When unstrained O3SnSr (Pnma) is measured, the volume is 13.07 Å³/atom (diffraction). We ran rigid-ion Morse (force field) on cubic O<sub>3</sub>SnSr (uniaxial strain ε = -1% along [111]) and found that its volume is 13.4 Å³/atom.
When CGaTi<sub>2</sub> MAX phase (P6<sub>3</sub>/mmc) is calculated with PBE, the volume is 13.8 Å³/atom.
We ran PBE on O<sub>8</sub>TaV<sub>3</sub> (Cmmm) (+1.6% biaxial strain in (100), no Poisson relaxation) and found that its largest spin moment on one atom is 1.336 μB.
When O<sub>4</sub>SiTi (Cmmm) (+1.5% biaxial strain in (010), no Poisson relaxation) is calculated with PET-MAD-S 1.6 (machine-learned potential), the energy relative to the unstrained cell is 9.731 meV/atom and the mean in-plane stress, positive in tension is 11.06 GPa.
When Fe3CoB4 (Pm) is calculated with PET-OMat-S (machine-learned potential), the formation energy is -0.36 eV/atom.
When Al2PBr (P-6m2) (at 8 GPa) is calculated with rev-vdW-DF2, the calculated band gap is 0.00 eV.
When HfTi3Ge2Si6 (P2) (+1.5% biaxial strain in the (001) plane) is calculated with PBEsol, the density of states within about 0.4 eV of the Fermi level is 0.370 states/eV per atom.
When HgIn<sub>4</sub>MgS<sub>8</sub> (F-43m) (+4.5% biaxial strain in (110), no Poisson relaxation) is calculated with GLLB-SC, the calculated band gap is 1.26 eV.
We ran HSE06 on CGeSi14 (P-42m) and found that its calculated band gap is 0.76 eV.
When C<sub>5</sub>GePb<sub>6</sub> (P3m1) is calculated with r2SCAN+rVV10, the density is 9.341 g/cm³, the mean distance to the nearest neighbour is 2.325 Å, the lattice constant a is 3.816 Å, the lattice constant c is 19.39 Å and the mean distance from the Pb site to its first shell of neighbours is 2.315 Å.
When MoTa (Cmmm) is calculated with r2SCAN, the density of states within about 0.2 eV of the Fermi level is 0.701 states/eV per atom and the mean Fermi velocity is 6.665 10⁵ m/s.
When O<sub>4</sub>RuW (Cmmm) is calculated with PW91, the density of states within about 0.2 eV of the Fermi level is 0.473 states/eV per atom.
When antiperovskite CFe<sub>3</sub>Zn ((001) in-plane biaxial strain of -0.8%) is calculated with LDA, the density of states within about 0.2 eV of the Fermi level is 0.657 states/eV per atom, the spin polarisation near the Fermi level is -75.51 %, the largest spin moment on one atom is 1.497 μB, the energy relative to the unstrained cell is 2.235 meV/atom and the mean in-plane stress, positive in tension is -4.691 GPa.
We ran PBE on ordered Sn<sub>0.75</sub>Ge<sub>0.25</sub> (P3m1) (lattice parameters set to Sn<sub>3</sub>Si values) and found that its mean distance to the nearest neighbour is 2.709 Å and its mean distance from the Ge site to its 4 nearest neighbours is 2.700 Å.
When CuAu-ordered In<sub>0.5</sub>Ga<sub>0.5</sub>Sb is calculated with PBEsol, the energy relative to the Cm structure is -82.97 meV/atom.
When ordered W<sub>0.5</sub>Mo<sub>0.5</sub>Se<sub>2</sub> (P-6m2) ((0001) in-plane biaxial strain of +1%) is calculated with rev-vdW-DF2, the strain normal to the (0001) plane is -0.481 %.